formula	space group	case	measured	method	remark	result
BN	P-6m2	nanosheet, 3-layer	-	LDA	-	IP 6.04 eV
KMg3ZnAsO3	Amm2	-	-	WC	-	mean atomic volume 17.3 Å3/atom
phenacite-type Ge3N4 (0001) surface	-	thickness t = 6.2 Å	-	HSE06@PBE	-	theoretical VBM–CBM gap 2.40 eV
In5GaAs3Sb3	Pm	-	-	PBEsol	-	cell length a 7.656 Å; lattice constant b 4.404 Å; cell length c 10.82 Å; mass density 5.617 g/cm3; ⟨dNN⟩ 2.648 Å; β (conventional cell) 90.01 degrees
IrCoGeSi (001) surface	P2_1	thickness t = 4.7 Å	-	PBEsol	-	surface energy γ 1.59 J/m^2
In2AlAs3	P3m1	-	-	PBE	-	cell length a 4.259 Å; cell length c 10.44 Å; mass density 4.873 g/cm3; ⟨dNN⟩ 2.571 Å; minimum interatomic distance 2.475 Å
Sc2MgZnAl2O8	Imm2	-	-	LDA	-	enthalpy of formation -3.31 eV per atom
Ru2B3	P63/mmc	C substituting for B (3-fold site), 16.7% C	-	r2SCAN	-	D(E) averaged from about 0.4 eV below to about 0.4 eV above EF 0.449 states/eV per atom
C11b TaNi2 (110) surface	-	thickness t = 11.2 Å	-	PBEsol	-	D(E) averaged from about 0.2 eV below to about 0.2 eV above EF 0.582 states/eV per atom
cubic ReO3	-	Nb atom occupying a Re lattice site, 1 out of 8	-	r2SCAN+rVV10	doubtful: it includes the strain energy of another functional's geometry	substitution energy -3.63 eV
3R-MoTe2	-	nanosheet, thickness 1 layer	MoTe2 (P63/mmc): electron affinity 4.14 eV (film, 5.6 nm, UPS valence edge combined with the Tauc gap)	r2SCAN	-	CBM depth below vacuum 3.81 eV
Hf3C2N	Immm	neutral missing N atom, 30-atom host supercell	-	PBEsol	-	D(E) averaged from about 0.4 eV below to about 0.4 eV above EF 0.191 states/eV per atom
Si3GeO8	Cmmm	neutral antisite Ge on the Si sublattice (site 1 of 2), 24-atom host supercell	-	revPBE	-	theoretical widest DOS gap near the Fermi level EF 3.956 eV; theoretical gap between the highest occupied and lowest unoccupied levels 3.956 eV
Ga5Al3Se8	P3m1	Cd atom occupying an Al lattice site (site 2 of 3), 1 out of 12	-	r2SCAN+rVV10	-	cell spin magnetic moment 0.975 μ_B; largest atomic spin magnetic moment 0.058 μ_B
WMoO6	Pm	sheet, 2 layers	-	rev-vdW-DF2	-	energy of cleavage 0.32 J/m^2
CoFe (010) surface	Cmmm	thickness t = 11.9 Å	-	LDA	-	D(E) averaged from about 0.2 eV below to about 0.2 eV above EF 1.150 states/eV per atom; electron spin polarization in an energy window around EF -56.71 %; largest atomic spin magnetic moment 2.693 μ_B
Ta3Nb3C2B4	P-3m1	O atom occupying a C lattice site, 1 out of 6	-	PBEsol	-	substitution energy -2.88 eV
fluorite-type SrCl2	Fm-3m	neutral interstitial H, 24-atom host supercell	undoped SrCl2 (Fm-3m): band gap 7.5 eV (Cl K and L2)	LAK	-	theoretical widest DOS gap near the Fermi level EF 3.753 eV; theoretical gap between the highest occupied and lowest unoccupied levels 3.753 eV
K2Se3	Cc	neutral interstitial Se, 30-atom host supercell, K-rich regime	-	LDA	-	ΔEf 2.34 eV
SiC	R-3m	-	SiC (R3m): volume 10.36 Å³/atom (diffraction)	r2SCAN	-	mean atomic volume 11.0 Å3/atom
ScAlN2	Cm	(010) surface, 15.2 Å film	-	r2SCAN	-	IP 4.57 eV
PdNiAgIn2	P3m1	(11-20) surface, 8.7 Å film	-	PBEsol	doubtful	D(E) averaged from about 0.2 eV below to about 0.2 eV above EF 0.576 states/eV per atom
L10 FePt (110) surface	-	thickness t = 5.7 Å	-	LDA	-	D(E) averaged from about 0.2 eV below to about 0.2 eV above EF 1.109 states/eV per atom; largest atomic spin magnetic moment 3.034 μ_B
Zr3CN2 (10-10) surface	P-3m1	thickness t = 8.5 Å	-	PET-MAD-S 1.6 (machine-learned potential)	-	surface energy γ 2.89 J/m^2